{"compound": "wurtzite ZnO with Ti on 4.17% of the cation sites and compensating vacancies on 4.17% of the cation sites", "system": "stress-free, one quasi-random Zn44Ti2O48 cell", "method": "r²SCAN", "remark": "not checked against measurements", "lattice constant a [Å]": 3.243, "lattice constant c [Å]": 5.204}
{"compound": "vacancy-compensated Mg-doped Pca2₁ ZrO2, Mg on 3.12% of cation sites and vacancies on 1.56% of O sites", "system": "film orientation (111), 0% biaxial strain, Zr31MgO63 simulation cell, one quasi-random structure", "method": "LDA", "remark": "not checked against measurements", "lattice constant a [Å]": 5.205, "lattice constant b [Å]": 5.020, "lattice constant c [Å]": 5.038}
{"compound": "zincblende Ga0.75Sc0.25N with 16.7% B cation substitution", "system": "fully relaxed, single Ga28Sc12B8N48 SQS", "method": "LDA", "remark": "not checked against measurements", "lattice constant a [Å]": 4.428}
{"compound": "wurtzite-structure GaN alloyed with Sc at 50% cation-site occupancy, Sc atoms filling entire columns along c", "system": "σ = 0, Ga24Sc24N48 supercell", "method": "r2SCAN+rVV10", "lattice constant a [Å]": 3.377, "lattice constant c [Å]": 5.130}
{"compound": "a (111) superlattice of perovskite SrTiO3 and CaTiO3", "system": "1 and 3 cation planes in turn, stress-free, space group P21, pseudocubic axes a ≤ b ≤ c", "method": "r2SCAN+rVV10", "remark": "not checked against measurements", "lattice constant a [Å]": 3.827, "lattice constant b [Å]": 3.836, "lattice constant c [Å]": 3.836, "volume per formula unit [Å³]": 56.32, "mean bond angle at the anions that join octahedra [degrees]": 157.7, "largest deviation of a cell angle from 90° [degrees]": 0.5}
{"compound": "RhIn3 intermetallic", "space_group": "#136", "method": "r²SCAN", "lattice constant a [Å]": 7.027, "lattice constant c [Å]": 7.190, "experiment": "a = 6.983, c = 7.111 Å (single crystal, single-crystal XRD)"}
{"compound": "vacancy-compensated La-doped Pca2₁ Hf0.5Zr0.5O2, La on 12.5% of cation sites and vacancies on 3.12% of O sites", "system": "film orientation (001), 0% biaxial strain, Hf14Zr14La4O62 simulation cell, one quasi-random structure", "method": "r2SCAN+rVV10", "remark": "not checked against measurements", "lattice constant a [Å]": 5.287, "lattice constant b [Å]": 5.112, "lattice constant c [Å]": 5.161}
{"compound": "wurtzite AlN doped with 41.7% Sc on the cation sites", "system": "film orientation (0001), +2% biaxial strain, Al28Sc20N48 simulation cell, one quasi-random structure", "method": "LDA", "remark": "not checked against measurements", "lattice constant a [Å]": 3.368, "lattice constant c [Å]": 4.599}
{"compound": "CaCu5 intermetallic", "space_group": "#191", "method": "r²SCAN", "lattice constant a [Å]": 5.048, "lattice constant c [Å]": 4.002, "experiment": "a = 5.092, c = 4.086 Å (D2d)"}
{"compound": "lanthanum rhodium germanide LaRh2Ge2", "space_group": "#139", "method": "r²SCAN", "lattice constant a [Å]": 4.192, "lattice constant c [Å]": 10.633, "experiment": "a = 4.184, c = 10.541 Å (CeAl2Ga2 type)"}
{"compound": "SrTiO3 (perovskite, 4 f.u. cell, 1 Ba in place of Sr)", "system": "Pm phase, (110) thin film with 0% in-plane biaxial strain, axes apc ≤ bpc", "method": "LDA", "remark": "not checked against measurements; for one orientation of the dopants; its symmetry isn't settled", "lattice constant a [Å]": 3.880, "lattice constant b [Å]": 3.880, "lattice constant c [Å]": 3.879, "volume per formula unit [Å³]": 58.40, "mean bond angle at the anions that join octahedra [degrees]": 176.7}
{"compound": "η2-AlCu", "method": "GGA-PBEsol", "lattice constant a [Å]": 11.955, "lattice constant b [Å]": 4.0591, "lattice constant c [Å]": 6.8333}
{"compound": "Zr4Al3", "space_group": "P6/mmm", "method": "r²SCAN", "lattice constant a [Å]": 5.443, "lattice constant c [Å]": 5.382, "experiment": "a = 5.433, c = 5.39 Å (Z)"}
{"compound": "zinc blende GaN with Zn on 12.5% of the cation sites and Mo on 4.17% of the cation sites", "system": "stress-free, one quasi-random Ga40Zn6Mo2N48 cell", "method": "r2SCAN+rVV10", "remark": "not checked against measurements", "lattice constant a [Å]": 4.516}
{"compound": "L10 HgPt", "method": "GGA-PBEsol", "lattice constant a [Å]": 2.975, "lattice constant c [Å]": 3.876, "experiment": "a = 2.971, c = 3.825 Å (diffraction)"}
{"compound": "zinc blende Al0.67Sc0.33N with In on 4.17% of the cation sites", "system": "stress-free, one quasi-random Al30Sc16In2N48 cell", "method": "LDA", "remark": "not checked against measurements", "lattice constant a [Å]": 4.519}
{"compound": "In-substituted Al0.83Sc0.17N in the rocksalt structure (In cation-site fraction 8.33%)", "system": "fully relaxed, single Al36Sc8In4N48 SQS", "method": "LDA", "remark": "not checked against measurements", "lattice constant a [Å]": 4.155}
{"compound": "calcium nickel germanide CaNiGe", "space_group": "#129", "method": "r²SCAN", "lattice constant a [Å]": 4.164, "lattice constant c [Å]": 6.602, "experiment": "a = 4.193, c = 6.626 Å (X-ray diffraction)"}
{"compound": "wurtzite-structure Zn0.67Mg0.33O with 2.08% cation-site occupancy by zirconium and 2.08% charge-compensating metal-site vacancies", "system": "fully relaxed, single Zn30Mg16ZrO48 SQS", "method": "r2SCAN+rVV10", "remark": "not checked against measurements", "lattice constant a [Å]": 3.267, "lattice constant c [Å]": 5.078}
{"compound": "rock salt AlN with Mg on 25% of the cation sites and Ta on 12.5% of the cation sites", "system": "stress-free, one quasi-random Al30Mg12Ta6N48 cell", "method": "LDA", "remark": "not checked against measurements", "lattice constant a [Å]": 4.140}
{"compound": "KNbO3 with the perovskite structure", "system": "(001) thin film at a biaxial misfit strain of +3%, Amm2 symmetry, a ≤ b in pseudocubic notation", "method": "r2SCAN+rVV10", "remark": "not checked against measurements", "lattice constant a [Å]": 4.127, "lattice constant b [Å]": 4.127, "lattice constant c [Å]": 3.914, "volume per formula unit [Å³]": 66.66, "mean bond angle at the anions that join octahedra [degrees]": 169.0}
{"compound": "zinc blende Ga0.75Sc0.25N with B on 12.5% of the cation sites", "system": "stress-free, one quasi-random Ga30Sc12B6N48 cell", "method": "r²SCAN", "remark": "not checked against measurements", "lattice constant a [Å]": 4.509}
{"compound": "SrTiO3 (perovskite, 8 f.u. cell, 7 Ba in place of Sr)", "system": "one quasi-random atomic arrangement, vanishing stress tensor, symmetry R3m, pseudo-cubic axes a, b, c from shortest to longest", "method": "r2SCAN+rVV10", "remark": "not checked against measurements", "lattice constant a [Å]": 3.992, "lattice constant b [Å]": 3.992, "lattice constant c [Å]": 3.992, "volume per formula unit [Å³]": 63.60, "mean bond angle at the anions that join octahedra [degrees]": 172.6, "largest deviation of a cell angle from 90° [degrees]": 0.1}
{"compound": "ZrO2 (polar orthorhombic, Pca2_1) co-doped with Gd on 6.25% and Sc on 6.25% of cation sites, with charge-compensating vacancies on 3.12% of the O sublattice", "system": "fully relaxed, single Zr28Gd2Sc2O62 SQS", "method": "HSE", "remark": "not checked against measurements; a more distorted form of the stress-free polar phase is lower", "lattice constant a [Å]": 5.269, "lattice constant b [Å]": 5.076, "lattice constant c [Å]": 5.125}